First-principles data

Within PBEsol, ordered Ga₁.₅Al₀.₅O₃ (No. 8) is found to have a mean atomic volume of 10.3 Å³ per atom. Ru2Rh (C2/c) was studied in LDA, where its mean atomic volume equals 13.1 Å³ per atom. Within PET-OMAD-S (machine-learned potential), C₂Ge₄Pb₅Sn (No. 5) is found to have a mean atomic volume of 26.2 Å³ per atom. Within r2SCAN, MgO₄SiZn (No. 12) is found to have a mean atomic volume of 10.5 Å³ per atom. Fe4CoNi2 (R-3m) was studied in PET-OMat-S (machine-learned potential), where its mean atomic volume equals 11.4 Å³ per atom. Al₃La₂Ru (No. 166) was studied in PBE, where its mean atomic volume equals 21.0 Å³ per atom. SSe₅Sn₃ (No. 157) was studied in r2SCAN+D3(BJ), where its mean atomic volume equals 25.8 Å³ per atom. SSe₅TaY (No. 6) was studied in PBE+D3(BJ), where its mean atomic volume equals 22.2 Å³ per atom. Within PET-MAD-S 1.6 (machine-learned potential), BaSi₂ (No. 191) is found to have a mean atomic volume of 25.0 Å³ per atom. When BaSi2 (P6/mmm) is measured, the volume is 26.87 Å³/atom (diffraction). Within PBEsol, Ba₃BiSbSr (No. 44) is found to have a mean atomic volume of 41.5 Å³ per atom. CdHgPbS₅Sn₂ (No. 107) was studied in PBE (remark: doubtful: the cells may differ in a second way, such as a distortion that only some of them made, so their differences needn't come from the stated change), where its mean atomic volume equals 24.1 Å³ per atom. chalcopyrite As₂CdGe was studied in SCAN, where its mean atomic volume equals 25.2 Å³ per atom. FeNi₃ (No. 59) was studied in PBE, where its mean atomic volume equals 11.1 Å³ per atom. As measured, FeNi3 (Pm-3m) has a volume of 11.14 Å³/atom (diffraction). ordered GaTe₀.₂₅Se₀.₇₅ (No. 8) was studied in r2SCAN+D3(BJ), where its mean atomic volume equals 26.0 Å³ per atom. Within PBE, Al5InP3As3 (Cm) is found to have a mean atomic volume of 23.1 Å³ per atom. Within PBE, ordered Mg₀.₅Zn₀.₅O (No. 65) is found to have a mean atomic volume of 12.8 Å³ per atom. Within PET-OMAD-S (machine-learned potential), rock-salt KCl (Fm-3m) is found to have a mean atomic volume of 30.4 Å³ per atom. As measured, KCl (Fm-3m) has a volume of 30.94 Å³/atom (diffraction). Within PBE, wurtzite BP (P63mc) is found to have a mean atomic volume of 12.0 Å³ per atom. As measured, BP (F-43m) has a volume of 11.68 Å³/atom (diffraction). In2NAs (P-4m2) was studied in PET-OMat-S (machine-learned potential), where its mean atomic volume equals 22.1 Å³ per atom. YPtSb (F-43m) was studied in PET-OMAD-S (machine-learned potential), where its mean atomic volume equals 23.2 Å³ per atom. In the lab, YPtSb (F-43m) shows a volume of 23.05 Å³/atom (diffraction). NbSbTa₂ (No. 40) was studied in LAK, where its mean atomic volume equals 19.1 Å³ per atom. Within PBEsol, RhCo (R-3m) is found to have a mean atomic volume of 12.2 Å³ per atom. Ga₅InP₃Sb₃ (No. 8) was studied in PBE, where its mean atomic volume equals 26.1 Å³ per atom. CoNiSi₂ (No. 26) was studied in r2SCAN, where its mean atomic volume equals 11.7 Å³ per atom.